Calculated properties

Ca5SnTe6 (space group C2/m, monoclinic) | r2SCAN+rVV10 | electron density-of-states effective mass 0.95 m_e | N_c at 300 K 2.3e+19 cm⁻³ | ΔE to next CB 0.47 eV | hole effective mass m_h* 1.5 m_e | valence-band density-of-states effective mass 2.3 m_e | valence-band effective DOS at 300 K 8.6e+19 cm⁻³
La2FeRhSi2 (space group P-4m2, tetragonal) | r²SCAN | 4d orbital population per Rh atom (occupied states) 8.3 | normalized first moment of the occupied Rh 4d projected density of states about E_F -3.06 eV | 3p orbital population per Si atom (occupied states) 2.9 | normalized first moment of the occupied Si 3p projected density of states about E_F -2.87 eV
CuMoO4 (space group P-1, triclinic) | r²SCAN | compression modulus 74 GPa; vs experiment: bulk modulus 67 GPa (α, second-order Birch-Murnaghan fit, B' fixed at 4, high-pressure powder XRD)
BaNi3P3 (space group Pm-3n, cubic) | r²SCAN | avg. Bader vol. (Ba) 24.1 Å^3 | avg. Bader vol. (Ni) 13.3 Å^3 | avg. Bader vol. (P) 19.1 Å^3
Ta2RuRh (space group I4/mmm, tetragonal) | r²SCAN | magnitude of C_Q(Ru) 11.7 MHz | highest NQR transition frequency for Ru 3.52 MHz | principal EFG component V_zz at the Rh site 3.47 ×10²¹ V/m² | EFG asymmetry parameter η at the Rh site 0.00
Sr3InGaSi2 (space group Imm2, orthorhombic) | r²SCAN | minimum Ga–Si interatomic distance 2.51 angstrom | minimum In–Ga interatomic distance 2.63 angstrom | minimum In–Si interatomic distance 2.64 angstrom | minimum Sr–Ga interatomic distance 3.28 angstrom | minimum Sr–Si interatomic distance 3.32 angstrom
TlAuZrTe3 (space group P2_1/m, monoclinic) | r2SCAN+rVV10 | minimum Au–Te interatomic distance 2.72 angstrom | minimum Zr–Te interatomic distance 2.84 angstrom | minimum Tl–Te interatomic distance 3.37 angstrom
Ca3Ni2Ga4 (space group C2/m, monoclinic) | r²SCAN | volume-normalized absorption cross section of a small nanosphere in water (400–700 nm) 23 μm²/μm³ | volume-normalized absorption cross section of a small nanosphere in water (700–1350 nm) 5.1 μm²/μm³
La2Pd2SiP (space group P-6m2, hexagonal) | r²SCAN | R(450 nm) 38 % | R(550 nm) 33 % | R(633 nm) 45 % | R(650 nm) 45 %
Sr2La2CoFeO8 (space group Pm, monoclinic) | r2SCAN+U | ⟨q_Bader⟩(Sr) 1.58 e | ⟨q_Bader⟩(La) 2.11 e | ⟨q_Bader⟩(Co) 1.52 e | ⟨q_Bader⟩(Fe) 1.88 e | ⟨q_Bader⟩(O) -1.35 e
MnNi2RhN (space group P4/mmm, tetragonal) | r²SCAN | minimum Ni–N interatomic distance 1.88 angstrom | minimum Mn–N interatomic distance 1.95 angstrom | minimum Mn–Rh interatomic distance 2.66 angstrom
Mn2(HPO3)F2 (space group Pnma, orthorhombic) | r2SCAN+U | average volume per atom 12 Å3/atom; vs experiment: volume 11.86 Å³/atom (100 K, diffraction)
Ba3CaLa2Cu6O13 (space group Cm, monoclinic) | HSE | maximum absolute local magnetic moment on Cu (atomic-sphere integration) 0.67 Bohr magnetons
RbCuHfSe3 (space group P21/m) | r2SCAN+rVV10 | magnitude of C_Q(Cu) 11.3 MHz | highest NQR transition frequency for Cu 5.64 MHz | principal EFG component V_zz at the Hf site -8.76 ×10²¹ V/m² | EFG asymmetry parameter η at the Hf site 0.36 | magnitude of C_Q(Hf) 713 MHz | highest NQR transition frequency for Hf 151 MHz
SrMgRh4 (space group F-43m, cubic) | r²SCAN | unscreened free-electron (Drude) plasma energy 4.78 eV | lowest plasmon energy 9.59 eV | LSPR quality factor −ε′/ε″ (λ = 633 nm) 1.1 | solar-weighted absorptance of an optically thick sample 29 % | daylight transmittance of a 10 nm film 26 % | ⟨ε_2^inter⟩ (800–2500 nm) 57
Tb7CoI12 (space group R-3, rhombohedral) | r2SCAN+rVV10 | principal EFG component V_zz at the Co site -0.65 ×10²¹ V/m² | EFG asymmetry parameter η at the Co site 0.00 | magnitude of C_Q(Co) 6.63 MHz | highest NQR transition frequency for Co 1.42 MHz
Tl3RhPa2Se6 (space group C2/m, monoclinic) | r2SCAN+rVV10 | Rh atomic magnetic moment μ(Rh) 0.10 Bohr magnetons | Pa atomic magnetic moment μ(Pa) 0.65 Bohr magnetons
PdAu3In2 (space group C2/m, monoclinic) | r²SCAN | ε_1 at 633 nm -16 | Im(ε) at 633 nm 14
CaIrBr6 (space group C2/m) | r2SCAN+rVV10 | Curie point T_c 11 K | MFA critical temperature T_c 15 K | Weiss temperature 15 K | width of the magnon spectrum 14 meV | spin-wave stiffness 51 meV Å² | exchange stiffness parameter 0.08 pJ/m
TmAuIn (space group P-62m, hexagonal) | r²SCAN | average volume per atom 22 Å3/atom
Fe2Pd5 (space group C2/c) | r²SCAN | elastic constant C11 242 GPa | elastic constant C12 137 GPa | elastic constant C13 129 GPa | elastic constant C22 261 GPa | elastic constant C23 145 GPa | elastic constant C33 247 GPa
LaCu5Ga7 (space group Imm2, orthorhombic) | r²SCAN | unscreened free-electron (Drude) plasma energy 4.99 eV | lowest bare plasma energy over all polarisations 4.82 eV | lowest plasmon energy 14.37 eV | LSPR quality factor −ε′/ε″ (λ = 633 nm) 0.30 | solar-weighted absorptance of an optically thick sample 31 % | daylight transmittance of a 10 nm film 13 %
BaCrF4 (space group C2/m, monoclinic) | r2SCAN+U | conduction-band effective mass at 2° from [10−1] 0.58 m_e | conduction-band effective mass along b 0.74 m_e | conduction-band effective mass at 9° from [101] 0.82 m_e
Zn3Fe8GaO16 (space group Pm, monoclinic) | r2SCAN+U | fully spin-polarised energy range at the top of the valence band 0.97 eV | energy separation between the spin-up and spin-down conduction band minima 0.13 eV
Cs2AgBiBr6 (space group Fm-3m) | r2SCAN+rVV10 | average volume per atom 35 Å3/atom
Ta2PtS5 (space group Cmcm, orthorhombic) | r2SCAN+rVV10 | g(E_F) 0.10 per eV per atom
Ca6AuSb2 (space group P-62m, hexagonal) | r2SCAN+rVV10 | g(E_F) 0.14 per eV per atom
RbGa3Cl8 (space group C2/m, monoclinic) | HSE | calculated minimum vertical gap between the valence and conduction bands 5.19 eV | bandgap calculated with spin–orbit coupling (SOC) 5.06 eV
AgFe2Br6Cl2 (space group P-1, triclinic) | r2SCAN+U+rVV10 | CBM effective mass 18.00 m_e
MnPt2Cu5 (space group Pbam) | r²SCAN | Mn 3d partial density of states at the Fermi level per eV per Mn atom 0.21 | Pt 5d partial density of states at the Fermi level per eV per Pt atom 0.19 | Cu 3d partial density of states at the Fermi level per eV per Cu atom 0.097
VBr3 (space group P-1, triclinic) | r2SCAN+U+rVV10 | V atomic magnetic moment μ(V) 1.86 Bohr magnetons
LaRh2GaAs (space group P4/nmm, tetragonal) | r²SCAN | shear modulus μ 41.3 GPa | Young's modulus 113 GPa | Poisson's ratio (μ) 0.36 | theoretical density 8.77 g/cc | bulk modulus −V(∂P/∂V) 138 GPa | universal elastic anisotropy (A_U) 0.31